Calculated properties

* Ta2V3Si (No. 194): GGA-PBEsol incompressibility 212 GPa
* La2ZnSb4 (No. 115): r²SCAN incompressibility 60 GPa
* Ti3V2Si3 (P63/mcm): r²SCAN incompressibility 161 GPa
* CuTaO3 (No. 12): r²SCAN+U incompressibility 63 GPa
* Ba2TeBr2 (No. 62): r²SCAN incompressibility 23 GPa
* BeCN2 (No. 119): r²SCAN incompressibility 126 GPa
* PrPdIn5 (No. 123): r²SCAN incompressibility 67 GPa
* MgNi7S16 (R-3): r²SCAN incompressibility 89 GPa
* Co11ZnGa24 (I4/mmm): r²SCAN incompressibility 126 GPa
* TaNb2W2 (No. 139): r²SCAN incompressibility 229 GPa
* Ca4Al2Si2O11 (No. 5): r²SCAN incompressibility 153 GPa
* La8Ir24Ga15Al (No. 35): r²SCAN incompressibility 183 GPa
* GdFeB4 (Pbam): r²SCAN incompressibility 192 GPa
* Mg2Rh3In (No. 164): r²SCAN incompressibility 145 GPa
* MgBeGe2As4 (No. 82): r²SCAN incompressibility 67 GPa
* Cu8Ge3 (C2/m): r²SCAN+rVV10 incompressibility 143 GPa
* Na2Ba2FeTi3Si4O18 (No. 1): r²SCAN+U incompressibility 99 GPa
* Na2Y2B2TeO10 (No. 14): r²SCAN+rVV10 incompressibility 108 GPa
* La2Pt3Si (No. 25): r²SCAN+rVV10 incompressibility 115 GPa
* Zr2TiSi2 (P4/mbm): r²SCAN incompressibility 140 GPa
* B2 RhBe: r²SCAN incompressibility 225 GPa
* Zr8N5 (No. 166): r²SCAN incompressibility 186 GPa
* defect chalcopyrite HgGa2S4: r²SCAN incompressibility 44 GPa [experiment: bulk modulus 48.1 GPa (defect chalcopyrite, powder, high-pressure experiment)]
* Sr2Pd2Bi3 (Cmcm): r²SCAN+rVV10 incompressibility 54 GPa